MgPtAg (space group C2/m) by r2SCAN => theoretical band gap 0.00 eV
trigonal TiRhBiO6 (space group No. 149) by HSE06 => theoretical band gap 0.00 eV
tetragonal PuCaLi2S4 (space group No. 119) by HSE06 => theoretical band gap 1.58 eV
monoclinic LiCm(CN2)2 (space group No. 11) by HSE06 => theoretical band gap 4.37 eV
orthorhombic Cu6Pt6Y (space group No. 71) by r2SCAN => theoretical band gap 0.00 eV
trigonal PuCoBaO6 (space group No. 163) by HSE06 => theoretical band gap 2.49 eV
BiPaMoO6 (space group P-31c) by HSE06 => theoretical band gap 1.58 eV
rhombohedral Nb3HfO6 (space group No. 148) by HSE06 => theoretical band gap 2.00 eV
tetragonal Ni2LaGe3 (space group No. 139) by r2SCAN => theoretical band gap 0.00 eV
triclinic Sn2LiKCl6 (space group No. 1) by HSE06 => theoretical band gap 3.97 eV
orthorhombic Bi3CuBa (space group No. 31) by r2SCAN+rVV10 => theoretical band gap 0.00 eV
monoclinic TiZrZn4O8 (space group No. 12) by HSE06 => theoretical band gap 3.54 eV
Pt6InAs (space group P4/mmm) by HSE06 => theoretical band gap 0.00 eV
KY2Ti2O5S2 (space group P4/mmm) by r2SCAN => theoretical band gap 0.00 eV
tetragonal Ni7GeSb2P2 (space group No. 139) by HSE06 => theoretical band gap 0.00 eV
triclinic C10H15ClN4O2S (space group No. 2) by HSE06 => theoretical band gap 2.73 eV
hexagonal TiHfP (space group No. 189) by r2SCAN => theoretical band gap 0.00 eV
monoclinic BeKCsBr4 (space group No. 11) by HSE06 => theoretical band gap 5.91 eV
C22H18Cl2N2Pd (space group P-1) by HSE06 => theoretical band gap 3.85 eV
tetragonal Sn3AlCu4La2 (space group No. 115) by r2SCAN => theoretical band gap 0.00 eV
monoclinic (H3O)I·2H2O (space group No. 9) by HSE06 => theoretical band gap 4.78 eV
RbCa2Nb3O10 (space group P4/mmm) by r2SCAN => theoretical band gap 2.09 eV
monoclinic C4H4Li2O6 (space group No. 14) by HSE06 => theoretical band gap 6.22 eV
triclinic Na2BSO4F3 (space group No. 2) by HSE06 => theoretical band gap 8.03 eV
cubic CuRh2Ta (space group No. 225) by r2SCAN => theoretical band gap 0.00 eV
FrSiH3 (space group Pnma) by r2SCAN => theoretical band gap 2.46 eV
orthorhombic Au2PdLa (space group No. 63) by r2SCAN => theoretical band gap 0.00 eV
monoclinic Pu2LaNa3S6 (space group No. 12) by HSE06 => theoretical band gap 2.09 eV
Hg4As2O7 (space group Pnma) by HSE06 => theoretical band gap 2.29 eV
BaCu3InS4 (space group Ama2) by HSE06 => theoretical band gap 2.03 eV; vs experimental value: band gap 2.02 eV (UV-vis diffuse reflectance)
monoclinic Sn3PtSc3 (space group No. 12) by r2SCAN => theoretical band gap 0.00 eV
cubic AlFe2Si (space group No. 221) by r2SCAN => theoretical band gap 0.00 eV